Q: What does HSE06 give for AlBP2 (space group R3m) (at 3 GPa)?
A: The calculated energy gap is 1.2 eV.

Task: estimate the PET-OMAD-S (machine-learned potential) result for Ge1 Ir1 (space group #198).
Answer: formation energy from the elements -0.2 eV/atom
As measured, Ge1 Ir1 (Pnma) has a formation enthalpy of -66.21 kJ/mol (direct synthesis calorimetry).